First-principles data

We ran HSE on sulvanite Cu₃VS₄ [P4̄3m, #215] and found that its calculated band gap is 2.10 eV. In the lab, it shows a band gap of 1.55 eV (powder, optical spectroscopy).
We ran GGA-PBEsol on AlB2-type NbB2 [P6/mmm] (-1% uniaxial strain along [0001]) and found that its a-axis lattice constant is 3.103 Å, its unit cell dimension c is 3.259 Å, its ρ_calc is 6.999 g cm⁻³, its mean nearest-neighbour distance is 2.002 Å, its shortest Nb–neighbor distance in the first coordination shell is 2.422 Å and its longest Nb–X distance (X = first-shell neighbor) is 2.422 Å. Measurements on unstrained NbB2 (hexagonal, P6/mmm) find a density of 6.8 g/cm³ (298 K). Measurements on unstrained NbB2 (ε, AlB2 type, P6/mmm) find a = 3.089, c = 3.3 Å.